Calculated properties

We ran PBE on TaNb2TiC3 (R3m) and found that its density is 8.692 g/cm³, its mean distance to the nearest neighbour is 2.185 Å, its lattice constant a is 3.131 Å, its lattice constant c is 30.43 Å and its mean distance from the Ti site to its 3 nearest neighbours is 2.134 Å.

We ran PBE on LaCrBC (P41) and found that its net moment is 0.52 μB/atom.

We ran r2SCAN+SOC on Au3Cu3Sn2 (P-6m2) (+2% biaxial strain in the (0001) plane, other dimensions held) and found that its density of states within about 0.2 eV of the Fermi level is 0.269 states/eV per atom.

We ran LDA on InGaAlN3 (P3m1) and found that its energy of formation is -0.83 eV/atom.

We ran BLYP on WNbCrN3 (R32) and found that its calculated band gap is 0.00 eV.

We ran MACE-MPA-0 (machine-learned potential) on CuAu-ordered InGaSb2 (P-4m2) and found that its transverse speed of sound in a polycrystal is 1.972 km/s and its elastic Debye temperature is 204.7 K.

When NaK3H4 (Pmmm) is calculated with LDA, the volume is 18.8 Å³/atom.

We ran PW91 on Zn2SnSiO6 (R3) (+2.4% biaxial strain in the (0001) plane, other dimensions held) and found that its hole mass (harmonic mean over directions) is 2.992 m_e.

When Sr2HfSnO6 (I4/m) is calculated with HSE06, the calculated band gap is 5.95 eV.

When HfSiO4 (F-43m) (-1% biaxial strain in the (111) plane) is calculated with PBE, the mean electronic relative permittivity is 2.233. As measured, unstrained HfSiO4 (phase not stated) has an electronic permittivity of 3.8.

When Cs2Cr2P2O7 (Imm2) is calculated with r²SCAN, the largest spin moment on one atom is 2.910 μB.

When ScTaPb2Ge2 (C2) (+1.5% biaxial strain in the (100) plane) is calculated with PBE, the longest distance from Ge to its first shell of neighbours is 3.004 Å and the strain normal to the (100) plane is -0.960 %.

When HfSnSi2O8 (P2) is calculated with PBE, the lowest optical phonon at the zone centre (negative if imaginary) is 127.1 cm⁻¹.

When HfZrN2 (Cm) is calculated with WC (remark: doubtful: it includes the strain energy of another functional's geometry), the energy of formation is -1.93 eV/atom.

We ran PBEsol on Sn3SeTe2 (P-3m1) and found that its energy of formation is -0.34 eV/atom.

When cubic K2SiF6 (Fm-3m) (+3% uniaxial strain along [111], other dimensions held) is calculated with MACE-MPA-0 (machine-learned potential), the energy relative to the unstrained cell is 1.206 meV/atom and the uniaxial stress, positive in tension is 0.799 GPa.

We ran PET-OMAD-S (machine-learned potential) on In2AlNSb2 (Imm2) and found that its energy of formation is -0.05 eV/atom.

We ran PBEsol on a sheet of SbVTe4 (+3% uniaxial strain in its plane, at right angles to a shortest lattice vector) and found that its net moment is 0.16 μB/atom.

When Sr2ZrTiO6 (I4/m) (+3% biaxial strain in the (110) plane) is calculated with PBEsol, the lattice constant c is 8.327 Å, the density is 5.115 g/cm³, the mean distance to the nearest neighbour is 2.123 Å, the shortest distance from O to its first shell of neighbours is 1.924 Å, the longest distance from O to its first shell of neighbours is 2.131 Å and the strain normal to the (110) plane is -1.593 %.

When InGa2AlO6 (R3) (+1.2% biaxial strain in the (0001) plane) is calculated with PBEsol, the lowest optical phonon at the zone centre (negative if imaginary) is 147.1 cm⁻¹, the mean electronic relative permittivity is 4.333, the long-wavelength refractive index (mean over directions) is 2.082 and the birefringence (extraordinary less ordinary index) is -0.038.

When Nb3W3Co6Ag (Cm) (+4.5% shear strain between [010] and [001]) is calculated with PBEsol, the density of states within about 0.4 eV of the Fermi level is 1.103 states/eV per atom, the energy relative to the unstrained cell is 8.263 meV/atom and the shear stress is 4.404 GPa.

We ran Buckingham (force field) on TiO2 (Fd-3m) and found that its volume is 25.5 Å³/atom. Experiment gives TiO2 (P42/mnm) a volume of 10.39 Å³/atom (300 K, diffraction).

When Hg2SSe (P3m1) (+3% biaxial strain in the (0001) plane, other dimensions held) is calculated with PBEsol, the energy relative to the unstrained cell is 17.35 meV/atom and the mean in-plane stress, positive in tension is 3.236 GPa.

When 1T-TiSe2 is calculated with LDA, the volume is 20.1 Å³/atom. When it is measured, the volume is 21.60 Å³/atom (diffraction).